Calculated properties

Within r2SCAN, Ca2 F1 Sb1 [Pmmn, no. 59] is found to have a heat of formation of -2.29 eV per atom.
Within LDA, RuWP2 [P63/mmc] is found to have an electronic density of states near the Fermi level (within about 0.2 eV) of 0.473 states/eV per atom.
Ba2 Ge1 O4 [I4/mmm, no. 139] was studied in LDA, where its theoretical band gap Eg equals 2.43 eV.
Li2B2STe2Se [C2] was studied in r2SCAN, where its lowest zone-centre optic mode frequency (negative when imaginary) equals 87.34 cm⁻¹, its average ε∞ equals 6.539 and its n_avg (long-wavelength limit, mean over directions) equals 2.557.
Ir5 Rh1 [P4/mmm, no. 123] was studied in LDA (VWN), where its electronic density of states near the Fermi level (within about 0.2 eV) equals 0.972 states/eV per atom.
Within r2SCAN, Mg2SnGeP4 [I-4] is found to have a heat of formation of -0.40 eV per atom.
Ir1 O4 P1 [I4_1md, no. 109] was studied in r2SCAN, where its hole effective mass mh* harmonically averaged over directions equals 1.936 m_0 and its highest Γ-point phonon frequency of the simulation cell equals 947.0 cm⁻¹.
Within r2SCAN+D3(BJ), Br3 Cl1 Pt1 [Cc, no. 9] is found to have a cell length a of 7.270 Å, a lattice parameter b of 14.30 Å, a unit-cell parameter c of 6.333 Å, a ρ_calc of 5.786 g/cc, an average nearest-neighbor distance ⟨dNN⟩ of 2.404 Å and a conventional-cell β of 124.9 °.
Rb2YScS4 [P-3m1] was studied in LDA (VWN), where its hole effective mass mh* harmonically averaged over directions equals 0.619 m_0.
Within r2SCAN, NbNi6Cd [P4/mmm] is found to have a lowest zone-centre optic mode frequency (negative when imaginary) of 116.3 cm⁻¹.
Al1 Ga1 Hg1 Te4 [I-4, no. 82] was studied in r2SCAN, where its heat of formation equals -0.43 eV per atom.
Ag1 Se2 Y1 [C2/m, no. 12] ((010) in-plane biaxial strain of +1%) was studied in PBEsol, where its volume equals 25.1 Å³ per atom.
Ca2CdSbBi [Cmc21] (on the lattice of Ca2MgSbBi) was studied in DD-PBE0, where its theoretical band gap Eg equals 0.54 eV.
ordered Ta0.5Nb0.5Mo4 [Cmmm, no. 65] was studied in PET-OMat-S (machine-learned potential), where its heat of formation equals -0.08 eV per atom.
Within HSE06+BSE, Ag1 Ba1 H6 Ir1 [F-43m, no. 216] (cell parameters taken from NaBaIrH6) is found to have an EB of the lowest-lying direct exciton of 0.634 eV, an excitation energy of the lowest-lying bright excitonic state of 3.974 eV and a BSE refractive index at 589 nm of 2.410.
Within HSE06, Au1 Co1 Sn4 [P4/mmm, no. 123] is found to have a volume of 22.0 Å³ per atom.
Within GW (G₀W₀@HSE06), cubic MgO2 is found to have a theoretical band gap Eg of 8.50 eV. When MgO2 (Pa-3) is measured, the optical gap is 4.41 eV (nanostructure, UV-Vis absorption).
As2 In3 [P-3m1, no. 164] was studied in PBEsol, where its theoretical band gap Eg equals 0.00 eV.
Within r2SCAN, Cd2 Cu1 Ti2 Zr1 [I4/mmm, no. 139] (cell parameters taken from ZrTi2CuIn2) is found to have a magnetization M of 0.50 μ_B/atom.
Mo7 Ti1 [P4/mmm, no. 123] ((001) in-plane biaxial strain of -3%) was studied in PBEsol, where its lowest zone-centre optic mode frequency (negative when imaginary) equals 159.7 cm⁻¹.
CaCdMgSi2 [I-4m2] was studied in r2SCAN, where its electronic density of states near the Fermi level (within about 0.2 eV) equals 0.310 states/eV per atom.
Ni1 V4 Zn1 [P4/mmm, no. 123] was studied in BEEF-vdW, where its heat of formation equals -0.05 eV per atom.
Within PET-MAD-S 1.6 (machine-learned potential), TlZnRhI6 [P312] is found to have an elastic constant C44 of 5.87 GPa, an isotropic Poisson ratio (VRH) of 0.301, a polycrystalline longitudinal sound velocity of 2.086 km/s, a vt (polycrystal) of 1.112 km/s and a ΘD (elastic) of 109.8 K.
Within PBEsol, B4 Pd7 Pt1 [Cm, no. 8] is found to have a volume of 12.5 Å³ per atom.